First-principles data

According to r2SCAN meta-GGA, BaGaSe2 (space group C2/m, #12) has a magnetic moment of 0.0 μB/atom. According to r2SCAN meta-GGA, ZrB3 (space group R-3m, #166) has a density of 5.25 g/cm³, an energy above competing phases of 280 meV/atom, a cohesive energy of 6.58 eV/atom and a states at Fermi level of 0.15 per eV per atom. According to r2SCAN meta-GGA, CaGeO3 (space group R-3c, #167) has a volume of 10 Å³/atom. When CaGeO3 (Pnma) is measured, the volume is 10.32 Å³/atom (diffraction). According to HSE06 hybrid DFT, SrMgFe4O8 (space group P21) has a volume of 15 Å³/atom. At the r2SCAN meta-GGA level, Ba3LaCuAs4 (space group Pc, #7) shows a formation energy of -1.2 eV/atom. According to r2SCAN meta-GGA, Hf2PtAl (space group Amm2, #38) has a magnetic moment of 0.0 μB/atom. At the r2SCAN+rVV10 level, BeSi2Sb2 (space group C2, #5) shows a magnetic moment of 0.0 μB/atom. According to an optimally tuned hybrid with spin-orbit coupling, orthorhombic ZnSnN2 (space group Pna21) has a calculated band gap of 1.3 eV. According to r2SCAN meta-GGA, CsAu (space group P63/mmc) has a volume of 60 Å³/atom. As measured, CsAu (Pm-3m) has a volume of 38.71 Å³/atom (diffraction). According to r2SCAN+U, NdCrO4 (space group I4_1/amd, #141) (remark: 4f moments left out) has a magnetic moment of 0.0 μB/atom. According to r2SCAN meta-GGA, GeS2 (space group Cc, #9) has an electronic permittivity by r2SCAN of 5.80. At the r2SCAN meta-GGA level, Mn3Si (space group I4mm, #107) shows a formation energy of -0.2 eV/atom. When Mn3Si (Fm-3m) is measured, the formation enthalpy is -0.278 eV/atom (298 K).